DFT results

Formula & Symmetry & Case & Functional & Remark & Result & measured \\
\hline
ordered Zr$_{0.75}$Ti$_{0.25}$O$_2$ & P$\bar{4}$3m & -0.8% biaxial strain in the (001) plane & HSE & - & theoretical smallest direct gap 5.187 eV & - \\
ZrNb$_2$Si$_2$C$_5$ & R3m & - & GGA-PBEsol & - & formation energy from the elements 0.09 eV/atom & - \\
AgHSe & Aem2 & +3% biaxial strain in the (100) plane & HSE06+D3(BJ) & doubtful: it relaxed to a cell whose proportions differ from the given one's by over 8% & theoretical band gap 2.08 eV & - \\
KCaI$_2$Br & P1 & +3% biaxial strain in the (001) plane & GGA-PBEsol & - & static dielectric constant 6.5 & - \\
ZrRuIrSi$_2$ & I$\bar{4}$m2 & - & SevenNet-0 (machine-learned potential) & - & incompressibility 183 GPa & - \\
ordered Sn$_{0.5}$Ge$_{2.5}$Pb & Cmm2 & - & LDA & - & lowest zone-center optical phonon frequency (negative if imaginary) 35.33 cm⁻¹ & - \\
ordered K$_{0.25}$Rb$_{0.75}$SrAs & I4mm & - & HSE & - & D$_{calc}$ 3.313 g/cc; average nearest-neighbor distance 3.207 Å; unit-cell parameter a 7.718 Å; c-axis length 15.91 Å; mean nearest-neighbour (NN) distance of arsenic for a coordination number of 5 3.174 Å & - \\
Nb$_4$N$_4$S$_3$O & P1 & - & HSE & - & formation energy from the elements -0.98 eV/atom & - \\
delafossite AgInO2 & R-3m & +1.6% biaxial strain in the (11-20) plane, other dimensions held & r²SCAN & - & E$_{strain}$ 7.253 meV atom⁻¹; average in-plane normal stress (+ tensile, − compressive) 4.977 GPa & - \\
AlSi$_2$HS & P3m1 & on the lattice of GaSi2HS & PBE0 & - & theoretical band gap 2.56 eV & - \\
Ge$_3$H$_{12}$GaN & R3m & - & PET-MAD-S 1.6+D3(BJ) (machine-learned potential) & - & lowest zone-center optical phonon frequency (negative if imaginary) -88.91 cm⁻¹ & - \\
AgIrS$_2$ & R$\bar{3}$m & - & LDA & - & formation energy from the elements -0.22 eV/atom & - \\
PtTe & R-3m & +1.6% biaxial strain in the (0001) plane & LDA & - & theoretical band gap 0.00 eV & unstrained PtTe (R-3m): band gap 0 eV (a metal, no gap) \\
YZrIn2 & Fm-3m & - & r²SCAN & - & electronic DOS in a window of about ±0.2 eV centered on the Fermi energy 1.136 states/eV per atom; average v$_F$ 3.068 10⁵ m/s; orientationally averaged unscreened plasma frequency 4.324 eV; orientationally averaged ρλ figure of merit 11.87 10⁻¹⁶ Ω m² & - \\
TiPt$_5$P & P4/mmm & - & r²SCAN & without LO-TO splitting & highest-frequency Γ mode without LO–TO splitting 344 cm⁻¹ & - \\
ordered Mg$_{0.5}$Cd$_{0.5}$O & I$\bar{4}$2d & - & MGGAC & - & electron effective mass m* 0.28 m_0 & - \\
ordered In$_{0.2}$Al$_{0.8}$P & I$\bar{4}$ & - & r²SCAN & - & formation energy from the elements -0.67 eV/atom & - \\
ordered Ta$_3$Te$_{1.5}$S$_{0.5}$ & Amm2 & - & rVV10 & - & formation energy from the elements -0.28 eV/atom & - \\
ScHBrI & P63mc & - & rVV10 & - & volume 21.9 Å^3/atom & - \\
MgGeBi$_2$ & I$\bar{4}$2d & - & vdW-DF & - & volume 38.0 Å^3/atom & - \\
Sr$_2$ScNbO$_6$ & R$\bar{3}$ & - & r²SCAN & - & D$_{calc}$ 5.180 g/cc; average nearest-neighbor distance 2.111 Å; unit-cell parameter a 5.719 Å; c-axis length 13.89 Å; average Nb-site bond length (6 nearest neighbors) 1.988 Å & - \\
V$_2$Fe & Cmcm & on the lattice of Ti2Fe & MACE-MPA-0 (machine-learned potential) & without LO-TO splitting & highest-frequency Γ mode without LO–TO splitting 187 cm⁻¹ & - \\
ordered Sc$_{0.6}$In$_{0.4}$N & R$\bar{3}$m & - & GGA-PBEsol & - & electron effective mass m* 0.60 m_0 & - \\
Pt$_2$P$_3$N & P2$_1$ & - & r²SCAN & - & mixing energy relative to PtN$_2$ and PtP$_2$ in the Pa$\bar{3}$ structure 64.86 meV atom⁻¹ & - \\